* Ba2Mn2OSe2F2 (No. 139), ferromagnetic (101) planes stacked antiferromagnetically: HSEsol computed band-gap energy 2.5 eV
* La2ScAlO6 (I4/m), +0.5% biaxial strain in the (100) plane: GGA-PBE computed band-gap energy 3.4 eV
* CoWP (Pnma), +1.5% biaxial strain in the (001) plane: WC computed band-gap energy 0.0 eV
* ScGaBiAlO6 (No. 146): GGA-PBE computed band-gap energy 3.1 eV
* calcium oxide, at a pressure of 4 GPa: HSE06@PBE computed band-gap energy 5.6 eV; vs experimental value: CaO (Fm-3m) at ambient pressure: band gap 7.0 eV
* Pu2C3-type yttrium sesquicarbide, under biaxial strain of +0.75% in the (001) plane: r²SCAN computed band-gap energy 0.0 eV; vs experimental value: unstrained Y2C3 (I-43d): band gap 0 eV (a metal, no gap)
* cubic lead titanate (No. 221): HSE computed band-gap energy 2.7 eV
* CsBa2PI2 (No. 187), sheared by +1.12% between the [0001] and [11-20] axes: optB86b-vdW computed band-gap energy 1.1 eV
* 2H-molybdenum ditelluride (No. 194), under biaxial strain of +2% in the (0001) plane: HSE06@PBE computed band-gap energy 1.0 eV; vs experimental value: unstrained MoTe2 (2H, P63/mmc): band gap 1.0 eV (bulk, indirect)
* In5AlAs6 (No. 115), at a pressure of 6 GPa: HSE06@PBE computed band-gap energy 1.1 eV
* K4LiInF8 (No. 12): r2SCAN+D3(BJ) computed band-gap energy 4.8 eV
* nickel, spin-restricted: AM05 computed band-gap energy 0.0 eV; vs experimental value: Ni (Fm-3m): band gap 0 eV (a metal, no gap)
* InGa2Al2P5 (No. 44), -3.6% (010) biaxial strain, out-of-plane dimension fixed: HSE computed band-gap energy 1.7 eV
* Hg6SSe3Te2 (No. 156): HSEsol computed band-gap energy 0.0 eV
* Sn2GeCdO4, free-standing 2D crystal, in the Sn2GeZnO4 lattice: GGA-PBEsol computed band-gap energy 1.3 eV
* fluorite-type silica: HSE06@PBE computed band-gap energy 3.6 eV; vs experimental value: SiO2 (quartz, P3121): band gap 9.0 eV (approximate)
* SnSSe (No. 156), in the GeSSe lattice: PBEsol0 computed band-gap energy 1.5 eV; vs experimental value: SnSSe (alloy, P-3m1): band gap 1.59 eV (nanostructure, diffuse reflectance)
* Bi2S3, sheet: optB88-vdW computed band-gap energy 1.1 eV
* SnGeSeTe (No. 160), under biaxial strain of +3% in the (0001) plane: GGA-PBEsol computed band-gap energy 0.2 eV
* RbKCa2F6 (Fm-3m), +3% uniaxial strain along [001]: r²SCAN computed band-gap energy 7.1 eV
* Hf3ZrO8 (No. 1): GGA-PBE computed band-gap energy 4.1 eV
* LiTaO3 (R-3), R3 order with 57% unlike pairs: GGA-PBE computed band-gap energy 3.3 eV; vs experimental value: LiTaO3 (R3c): band gap 4.8 eV (powder, UV-vis diffuse reflectance)
* ottemannite tin sesquisulfide, sheared by +0.75% between the [010] and [001] axes: HSE computed band-gap energy 1.1 eV; vs experimental value: unstrained Sn2S3 (Pnma): band gap 1.09 eV
* Ba2PbTiO6 (No. 225): GGA-PBE computed band-gap energy 1.3 eV